DFT results

1. MoO₃ in P4/nmm: PET-OMat-S (machine-learned potential) volume 15 Å³ per atom; vs lab value: MoO3 (Pnma): volume 12.69 Å³/atom (diffraction)
2. BaMnF₆ in R3̄m: DFT-PBEsol largest spin moment on one atom 2.688 μB, magnetocrystalline anisotropy (positive for an easy axis) -0.009 meV/atom, magnetocrystalline anisotropy per volume (positive for an easy axis) -0.113 MJ/m³, orbital moment of the most magnetic element -0.022 μB